First-principles data

Y6C3Se2S [C2/m], +0.5% biaxial strain in the (001) plane by r2SCAN+D3(BJ)-ATM (remark: doubtful: the gap is so narrow that the bands may be crossed or inverted) => calculated band gap 0.12 eV
Cd$_2$Hg$_2$SSe$_3$ [Pm] by r2SCAN-L (remark: doubtful: the gap is so narrow that the bands may be crossed or inverted) => calculated band gap 0.10 eV
GeSi$_3$ [R3m], -1.6% (0001) biaxial strain by vdW-DF3-opt1 => calculated band gap 0.36 eV
Ca$_2$CdCuGa$_6$ [C222] by DFT-r2SCAN => calculated band gap 0.00 eV
PdAuAgIn [I$\bar{4}$m2], -2.4% (100) biaxial strain by HISS => calculated band gap 0.00 eV
AsTe$_3$ [P4/mmm] by DFT-PBEsol => calculated band gap 0.00 eV
HgMg$_4$STe$_4$ [R3m] by DFT-HSE06 => calculated band gap 1.40 eV
In$_2$Al$_2$PAs$_3$ [P3m1], -2.4% (10$\bar{1}$0) biaxial strain by DFT-HSE06 => calculated band gap 1.62 eV
BaCu2HfS4 [I222] by DFT-HSE06 => calculated band gap 2.37 eV
Mg2SSe [I41/amd], at 2 GPa by DFT-r2SCAN => calculated band gap 3.00 eV
Al4GeSb2Te [I-42m] by DFT-HSE06 => calculated band gap 1.60 eV
TiVWSi$_6$ [Fmm2] by DFT-HSE06 => calculated band gap 0.00 eV
Sc$_3$Y$_2$N$_5$ [Immm] by HSEsol => calculated band gap 0.83 eV
TiPt$_2$S$_3$Se$_3$ [P3m1], -4.5% biaxial strain parallel to (0001), zero out-of-plane strain by TM => calculated band gap 0.00 eV
Li$_2$MgCl$_4$ [Cmmm] by DFT-HSE06 => calculated band gap 7.32 eV
CsKRb$_2$Mg$_4$P$_4$ [I4mm], +2% biaxial strain parallel to (100), zero out-of-plane strain by TASK => calculated band gap 3.36 eV
V$_3$TiC$_4$ [Cmmm] by LDA (VWN) => calculated band gap 0.00 eV
BaAg$_2$GeSSe$_3$ [P1], -1% strain applied along the [100] axis by DFT-PBEsol (remark: doubtful: the gap is so narrow that the bands may be crossed or inverted) => calculated band gap 0.10 eV
In$_4$Al$_3$As$_2$Sb$_5$ [R3m], +1% strain applied along the [0001] axis by optB88-vdW => calculated band gap 0.00 eV
MgZn6In [P-6m2] by r2SCAN+rVV10 => calculated band gap 0.00 eV
Ti$_2$Pt$_2$GeSi [R3m], -1% (0001) biaxial strain by DSH+SOC => calculated band gap 1.36 eV
CaIn$_2$O$_4$ [P2$_1$/m] by DFT-HSE06 => calculated band gap 3.53 eV; vs measured: CaIn2O4 (orthorhombic, Pnma): band gap 3.88 eV (powder, diffuse reflectance)
C40 CrSi2 [P6222] by WC => calculated band gap 0.34 eV; vs measured: band gap 0.36 eV (single crystal, indirect, optical)
Ba2SrMgS4 [Cmmm] by mTASK => calculated band gap 4.22 eV